PBEsol predicts that BAl₆P₆Sb (space group R3m, rhombohedral) has an energy of formation of -0.31 eV/atom. HSE06+D3 gives C6H12N2PdS4 (space group P-1) a volume of 11.4 Å³/atom. LDA gives L12 VRh₃ an energy of formation of -0.39 eV/atom. MACE-MPA-0 (machine-learned potential) predicts that Ca₂ScAgS₄ (space group P2/m, monoclinic) has an energy of formation of -1.62 eV/atom. HSE06 gives Lu2S2Te (space group Immm) a calculated band gap of 2.53 eV. r2SCAN predicts that baddeleyite titania (+2% uniaxial strain along [010]) has a calculated band gap of 2.55 eV. In the lab, unstrained TiO2 (anatase, I41/amd) shows a band gap of 3.2 eV (bulk). r2SCAN gives Ba₂IrO₄ (space group P4/mmm, tetragonal) a volume of 19.1 Å³/atom. r2SCAN+rVV10 gives WSbBi (space group I4/mmm, tetragonal) (+1.6% uniaxial strain along [001]) a lattice constant a of 3.236 Å, a lattice constant c of 29.79 Å, a density of 10.96 g/cm³, a mean distance to the nearest neighbour of 2.880 Å, a shortest distance from Sb to its first shell of neighbours of 2.944 Å and a longest distance from Sb to its first shell of neighbours of 3.236 Å. PET-OMat-S (machine-learned potential) gives VRu₃ (space group Pm3̄m, cubic) an energy of formation of -0.07 eV/atom. PBEsol gives EuPd₅ (space group P6/mmm, hexagonal) (-0.5% biaxial strain in the (0001) plane) a density of states within about 0.2 eV of the Fermi level of 2.632 states/eV per atom, a spin polarisation near the Fermi level of 66.84 %, a largest spin moment on one atom of 6.400 μB, an energy relative to the unstrained cell of 0.748 meV/atom and a mean in-plane stress, positive in tension of -1.187 GPa. HSE06 gives CrPt2 (space group Cm) (remark: doubtful) a volume of 15.4 Å³/atom. r2SCAN+D4 gives silicon disulfide (SiS₂) (space group P6₃/mmc, hexagonal) an energy of formation of -0.23 eV/atom. Measurements on SiS2 (Ibam) find a formation enthalpy of -250 kJ/mol (298 K, thermochemical tables). HSE03 predicts that Co₃Pd₂Fe₃ (space group P3m1, trigonal) has a net moment of 1.95 μB/atom. PBEsol gives Ag₂ZnGeSSe₃ (space group Cm, monoclinic) a volume of 23.4 Å³/atom. r2SCAN+rVV10 predicts that Nb2Ti3S2Se8 (space group P3m1) has a volume of 21.5 Å³/atom. HSE06 gives Ag4Cl2IBr (space group Ama2) a volume of 30.6 Å³/atom. SCAN0 gives GaAlAs₂ (space group P3m1, trigonal) (on the lattice of InAlAs2) a calculated smallest direct gap of 1.621 eV. r2SCAN+SOC gives barium gadolinium niobate (Ba₂GdNbO₆) (space group Fm3̄m, cubic) a largest spin moment on one atom of 6.714 μB and a largest orbital moment on one atom, in size of 0.004 μB. r2SCAN gives TiLi (space group P4/nmm, tetragonal) a volume of 18.5 Å³/atom. rVV10 gives Si₂H₂Cl₄ (space group P2₁/c, monoclinic) (+1% uniaxial strain along [001]) (remark: doubtful) a hole mass (harmonic mean over directions) of 2.627 m_e. r2SCAN gives Sc₃HfCo₄ (space group Pmmm, orthorhombic) (spins ferromagnetic) a density of states within about 0.4 eV of the Fermi level of 0.361 states/eV per atom, a spin polarisation near the Fermi level of 37.13 % and a largest spin moment on one atom of 1.044 μB. SevenNet-l3i5 (machine-learned potential) gives SrAu₂GeS₄ (space group I222, orthorhombic) (remark: doubtful: it relaxed to a cell whose proportions differ from the given one's by over 8%) an energy of formation of -0.69 eV/atom. WC predicts that strontium lanthanum gallate (SrLaGaO₄) (space group I4mm, tetragonal) has a mean electron mass of 0.71 m_e. HSE06 predicts that Ag₂Zn₃In₃ (space group R32, rhombohedral) (on the lattice of Ag2Zn3Al3) has a calculated band gap of 0.00 eV. r2SCAN predicts that NiIn₂SnO₆ (space group R3, rhombohedral) has a largest spin moment on one atom of 1.693 μB. PET-OMat-S (machine-learned potential) gives In2Al5As4Sb3 (space group R3m) a lowest optical phonon at the zone centre (negative if imaginary) of 28.82 cm⁻¹. PBEsol predicts that scheelite-type BaWO4 (space group I41/a) (started as I41/a) has an energy of formation of -2.70 eV/atom. In experiments on it, the formation enthalpy is -402 kcal/mol (298 K). LDA predicts that Sn₂TiSSe₅ (space group P3m1, trigonal) has an elastic constant C44 of 9.52 GPa and a Poisson's ratio (Hill average) of 0.263. PET-OMAD-S (machine-learned potential) gives B-tantala a volume of 12.0 Å³/atom. In experiments on Ta2O5 (Pmmm), the volume is 12.73 Å³/atom (diffraction). r2SCAN+rVV10 predicts that C9H6FeO8 (space group P-1) (at 1.5 GPa) has a calculated band gap of 2.59 eV. mBEEF gives CdSnCl6 (space group R-3) a volume of 26.0 Å³/atom. MACE-MPA-0 (machine-learned potential) predicts that GdTiO₃ (space group P6₃/mmc, hexagonal) has an elastic constant C44 of 66.15 GPa, a Poisson's ratio (Hill average) of 0.357, a longitudinal speed of sound in a polycrystal of 5.982 km/s, a transverse speed of sound in a polycrystal of 2.821 km/s and an elastic Debye temperature of 400.2 K.